Simulation summary

Crystal	Symmetry	Case	expt.	Functional	Result
Rb₂KNb₃O₉	P3m1	-	-	vdW-DF-cx	calculated minimum direct energy gap 2.806 eV
Rb2VSeCl5	I4mm	-	-	PBEsol+U	calculated minimum direct energy gap 1.029 eV
RaAs₂O₆	P3̄1m	-	-	r²SCANh	calculated minimum direct energy gap 5.254 eV
Y₆WO₁₂	R3̄	+2% uniaxial strain along [0001]	-	HSE12s	calculated minimum direct energy gap 4.897 eV
Hf2N2Se	P-3m1	-	-	optB86b-vdW	calculated minimum direct energy gap 1.831 eV
Cs₂KYBr₆	Fm3̄m	+1.2% biaxial strain in the (001) plane	-	DFT-HSE06	calculated minimum direct energy gap 5.409 eV; elastic strain energy 1.174 meV/atom; mean in-plane stress σ_∥ (positive = tensile) 0.388 GPa
YS2	C2/m	on the lattice of LuS2	-	DFT-HSE06	calculated minimum direct energy gap 3.071 eV; G_VRH 34.62 GPa; VRH Young's modulus 92.09 GPa; isotropic Poisson ratio (VRH) 0.330; aggregate compressional wave velocity V_P 5.923 km/s; isotropic aggregate V_S 2.983 km/s
BaCuPS₄	I4̄	-	-	r²SCAN0	calculated minimum direct energy gap 4.391 eV
HfClI₃	P6₃mc	-	-	evGW0@r²SCAN	calculated minimum direct energy gap 6.014 eV
RhBiSe	P2₁3	-	-	B3PW91	calculated minimum direct energy gap 1.638 eV; median optical transition energy 3.105 eV
scandium tantalate	P2₁	+4.5% shear strain between [100] and [010]	-	GW (G0W0 from PBE)	calculated minimum direct energy gap 4.652 eV
CdZnSSe	R3m	-	Cd0.5Zn0.5S0.5Se0.5 (wurtzite, P63mc): band gap 2.45 eV (film, 300 K, optical transmission)	DFT-PBEsol	calculated minimum direct energy gap 0.706 eV
C₂H₆Zn	P2₁/c	on the lattice of C2H6Cd	-	rVV10	calculated minimum direct energy gap 4.087 eV
Cd₃ZnTe₄	P4̄3m	-	-	DFT-HSE06	calculated minimum direct energy gap 1.743 eV; hole effective mass (harmonic mean over directions) 0.233 m_0
C₁₄H₁₄N₄S₄	P1̄	-	-	HSE06+D3(BJ)	calculated minimum direct energy gap 0.678 eV
zinc selenide	R3m	-	ZnSe (F-43m): band gap 2.58 eV (298 K), shear modulus 28.5 GPa (polycrystal), Young's modulus 70 GPa (polycrystal, CVD); ZnSe (phase not stated): hole mass 0.6 m_e (300 K, zincblende and wurtzite not distinguished)	DFT-HSE06	calculated minimum direct energy gap 2.363 eV; hole effective mass (harmonic mean over directions) 0.310 m_0; G_VRH 28.76 GPa; VRH Young's modulus 74.73 GPa; elastic stiffness coefficient c11 103.3 GPa; elastic stiffness coefficient c12 46.07 GPa
lithium niobate-type magnesium titanate	-	-1% biaxial strain in the (0001) plane	unstrained MgTiO3 (R-3): band gap 3.7 eV (298 K)	DD-RSH-CAM	calculated minimum direct energy gap 6.900 eV
Cd₂Be₃S₅	I4̄m2	-	-	HSE12s	calculated minimum direct energy gap 3.568 eV
Rb3NbO4	I-42m	-	-	DD-r²SCANH	calculated minimum direct energy gap 6.799 eV
Cd₅SeTe₄	I4̄	-	Cd5SeTe4 (alloy, F-43m): band gap 1.43 eV (photoluminescence)	WC	calculated minimum direct energy gap 0.552 eV
BaSr₃Zr₄O₁₂	P4̄2m	-	-	PBE0	calculated minimum direct energy gap 5.882 eV
BaSrY₂O₅	P1̄	-	-	WC	calculated minimum direct energy gap 3.189 eV
CdGeAl2O5	P3m1	-	-	revM11	calculated minimum direct energy gap 8.054 eV
SiBi4Se7	P-3m1	-3% biaxial strain in the (0001) plane	-	SCAN0	calculated minimum direct energy gap 1.568 eV